Computed values

Crystal & Space group & System & lab value & Method & Remark & Result \\
\hline
cubic hafnia & - & - & HfO2 (phase not stated): band gap 6.0 eV & GW (G0W0 from PBE) & - & theoretical energy band gap 5.3 eV \\
InBNP & P3m1 & - & - & DFT-PBEsol & - & G_H 76.67 GPa; Young's modulus (Voigt–Reuss–Hill average) 193.7 GPa; elastic stiffness constant C11 251.1 GPa; elastic stiffness constant C12 71.14 GPa; elastic stiffness constant C13 55.57 GPa; elastic stiffness constant C33 372.4 GPa \\
Cd2SnMgO4 & Pmm2 & (001) biaxial strain, ε = -0.8% & - & PET-MAD-S 1.6 (machine-learned potential) & - & volume per atom 16 A^3/atom \\
FeGa2 & P4/mmm & - & - & MACE-MPA-0 (machine-learned potential) & - & formation energy from the elements -0.1 eV atom⁻¹ \\
Pb2ZrHfO6 & Pmm2 & under uniaxial strain of -1.6% in the [001] direction & - & DFT-PBE & - & lattice constant a 4.174 Å; b-axis lattice constant 8.352 Å; unit-cell parameter c 4.197 Å; density 8.854 g/cc; mean nearest-neighbour (NN) spacing 2.154 Å; d_min(O–first shell) 1.987 Å \\
Ga4N & Pm-3m & - & - & vdW-DF-C09 & - & volume per atom 17 A^3/atom \\
MnFeNi6 & Fm-3m & (001) biaxial strain, ε = -2.25% & - & DFT-PBE & - & magnetic moment 1.2 μ_B/atom \\
rhombohedral silver bismuth selenide & - & under uniaxial strain of +2.4% in the [11-20] direction & unstrained AgBiSe2 (R-3m): volume 24.77 Å³/atom (diffraction) & MACE-MPA-0 (machine-learned potential) & - & volume per atom 25 A^3/atom \\
IrCu3Al8 & C2 & - & - & DFT-PBE & - & near-Fermi-level density of states (DOS, window half-width ≈ 0.4 eV) 0.347 states/eV per atom \\
silica & Cc & -4.5% strain along the [100] axis, no transverse cell relaxation & - & DFT-PBEsol & - & mean nearest-neighbour (NN) spacing 1.616 Å; d_min(Si–first shell) 1.613 Å; longest center-to-vertex distance in the Si coordination polyhedron 1.625 Å \\
chalcopyrite ZnGeP2 & I-42d & - & hole mass 0.5 m_e (chalcopyrite) & mBJ & - & hole eff. mass (directional harmonic avg.) 0.285 mₑ \\
PdMg4 & Ccce & - & - & DFT-r2SCAN & - & volume per atom 22 A^3/atom \\
ilmenite-type lithium niobate & - & - & LiNbO3 (rhombohedral, R3c): formation enthalpy -2.782 eV/atom (powder, 298 K, oxide melt solution calorimetry with thermochemical cycle) & DFT-PBEsol & doubtful: it includes the strain energy of another functional's geometry & formation energy from the elements -2.5 eV atom⁻¹ \\
rutile tin dioxide & P4_2/mnm & - & a = 4.72, c = 3.16 Å (rutile type), density 6.85 g/cm³ (rutile) & DFT-PBEsol & - & lattice constant a 4.762 Å; unit-cell parameter c 3.206 Å; density 6.886 g/cc; mean nearest-neighbour (NN) spacing 2.062 Å \\
Hf5C5O2 & C2/m & same cell size and shape as Hf5N5O2 & - & DFT-r2SCAN & - & near-Fermi-level density of states (DOS, window half-width ≈ 0.4 eV) 0.198 states/eV per atom \\
TaNbAs2 & R-3m & - & - & PET-OMAD-S (machine-learned potential) & - & min. optical phonon freq. at Γ (imag. as negative) -156.4 cm^-1 \\
NaY2CuS4 & Cmcm & - & - & r2SCAN+rVV10 & - & volume per atom 21 A^3/atom \\
Ru4Cu3Al3 & C2/m & (001) biaxial strain, ε = +3% & - & DFT (LDA) & - & near-Fermi-level density of states (DOS, window half-width ≈ 0.2 eV) 0.852 states/eV per atom \\
copper aluminate spinel & - & - & - & PBEsol+D3(BJ) & - & magnetic moment 0.1 μ_B/atom \\
NiAs2 & C2/c & +3% uniaxial strain along [001] & unstrained NiAs2 (Pnnm): volume 16.29 Å³/atom (diffraction) & PET-OMAD-S (machine-learned potential) & - & volume per atom 17 A^3/atom \\
MgZn3Se4 & Cm & - & - & DFT-PBEsol & without LO-TO splitting & highest Γ-point phonon frequency 310 cm^-1 \\
ruthenium diselenide & Pnnm & - & RuSe2 (Pa-3): volume 17.41 Å³/atom (diffraction) & PBE+D3(BJ) & - & volume per atom 18 A^3/atom \\
Ru3Rh & Pm-3m & - & - & DFT-PBE & without LO-TO splitting & highest Γ-point phonon frequency 175 cm^-1 \\
CaAgAs & P-62m & -0.8% biaxial strain in the (0001) plane & - & PET-MAD-S 1.6 (machine-learned potential) & - & min. optical phonon freq. at Γ (imag. as negative) 76.29 cm^-1 \\
B3PAsSb & P3m1 & - & - & PBE+D3 & - & formation energy from the elements 0.1 eV atom⁻¹ \\
HfZrSi4 & P2/c & - & - & MACE-MPA-0 (machine-learned potential) & without LO-TO splitting & highest Γ-point phonon frequency 291 cm^-1 \\
Ni3N & P6322 & +2% biaxial strain in the (0001) plane, other dimensions held & - & PBE+rVV10L & - & near-Fermi-level density of states (DOS, window half-width ≈ 0.2 eV) 0.617 states/eV per atom; ΔE vs. the undeformed cell 10.37 meV/atom; average in-plane stress (σ_xx + σ_yy)/2 (tensile > 0) 8.070 GPa \\
tetragonal strontium hafnate & I4/mcm & - & SrHfO3 (Pnma): formation enthalpy -426.26 kcal/mol (298 K) & DFT-PBE & - & formation energy from the elements -3.3 eV atom⁻¹ \\
α-tin monoxide & - & (001) biaxial strain, ε = +2% & unstrained SnO (P4/nmm): band gap 0.7 eV & DFT (LDA) & doubtful: the gap is so narrow that the bands may be crossed or inverted & theoretical energy band gap 0.0 eV \\
Ca2In2O5 & I4/mmm & - & - & DFT-PBEsol & - & min. optical phonon freq. at Γ (imag. as negative) -287.8 cm^-1 \\
MoTe4Br & P-1 & under an applied pressure of 2 GPa & - & r2SCAN+D3(BJ) & - & volume per atom 28 A^3/atom \\
WMo3Se4Te4 & P-6m2 & +2% biaxial strain in the (0001) plane & - & rev-vdW-DF2 & - & volume per atom 24 A^3/atom \\